Calculated properties

Within DFT-PBEsol, LuAl₂B₆ (No. 191) (wavelength: 633, thickness: 10) is found to have a minimum principal-axis plasma energy ħω_p,min of 5.57 eV, a reflectance R at λ = 633 nm of 50 %, a −Re(ε)/Im(ε) at a wavelength of 633 nm of 0.23, a lightness in CIE L*a*b* colour space of 68, a color coordinate a* of 12 and a color coordinate b* of 5.
Within DFT (r2SCAN), lanthanum trifluoride (LaF₃) (No. 185) is found to have a volume of 13.7 Å³/atom. Experimentally, LaF3 (P63cm) has a volume of 13.62 Å³/atom (diffraction).
ZrTi₂Ga₄ (No. 139) was studied in DFT (r2SCAN), where its ξ_0 (clean limit, r2SCAN) equals 675 nm, its clean-limit London penetration depth (r2SCAN) equals 60 nm, its λ⟨ω²⟩ (r2SCAN) equals 180 meV², its α²F-weighted log-average phonon energy from r2SCAN equals 15.9 meV and its pair-breaking current density in the absence of defects equals 4 MA/cm².
LiMgGaTeO₆ (No. 146) was studied in hybrid DFT (HSE06), where its volume equals 10.0 Å³/atom.
Within DFT (r2SCAN), wurtzite CoO (P63mc) is found to have a volume of 11.5 Å³/atom. Experiment gives CoO (Fm-3m) a volume of 9.68 Å³/atom (diffraction).
MoPoO4(SO4) (P3m1) was studied in DFT (r2SCAN), where its ΔH_f equals -1.53 eV per atom.
KIr₂P₂ (No. 139) (wavelength: 633, thickness: 10) was studied in DFT-PBEsol, where its minimum principal-axis plasma energy ħω_p,min equals 1.60 eV, its energy width ΔE of the transparent range above the lowest plasmon resonance equals 0.00 eV, its reflectance R at λ = 633 nm equals 36 %, its −Re(ε)/Im(ε) at a wavelength of 633 nm equals 0.00, its lightness in CIE L*a*b* colour space equals 67 and its color coordinate a* equals 1.
Within rev-vdW-DF2, BaCdAlH (No. 129) is found to have a ΔH_f of -0.30 eV per atom.
Within DFT (r2SCAN), ZnHf(BO₃)₂ (No. 148) is found to have a calculated smallest direct gap of 5.32 eV.
CsGaSe₂-mC16 (No. 15) was studied in the Bethe-Salpeter equation (on r2SCAN's bands), where its Bethe-Salpeter binding energy E_b of the first singlet exciton equals 0.948 eV, its energy separation from S_1 to the first bright excitonic state equals 717 meV, its splitting between the lowest singlet and the first non-dark singlet equals 0.000 meV and its E(S_1) − E(T_1) equals 183.0 meV.
Li₅AlB₄ (No. 166) was studied in DFT (r2SCAN), where its ΔH_f equals -0.13 eV per atom.
Within DFT (r2SCAN), ordered Sn₀.₅Si₀.₅O₂ (No. 141) is found to have a ρ of 5.52 g cm⁻³, a formation energy with respect to competing phases of 147 meV/atom and a cohesive energy (E_coh) of 5.51 eV per atom.
K4CdBi2 (R-3m) was studied in r2SCAN+rVV10, where its net magnetization equals 0.00 μB/atom.
Within r2SCAN+rVV10, Y₂O₂(C₄O₄) (No. 12) (remark: without LO-TO splitting) is found to have a top zone-centre optical mode of 1859 cm-1.
Within r2SCAN+U, nickel orthotellurate (Ni₃TeO₆) (No. 146) is found to have a volume of 10.4 Å³/atom. Experimentally, it has a volume of 10.34 Å³/atom (diffraction).
Within DFT (r2SCAN), potassium disilicate (K₂Si₂O₅) (No. 9) is found to have a ΔH_f of -2.73 eV per atom. As measured, it has a formation enthalpy of -2.889 eV/atom (monoclinic, 298 K).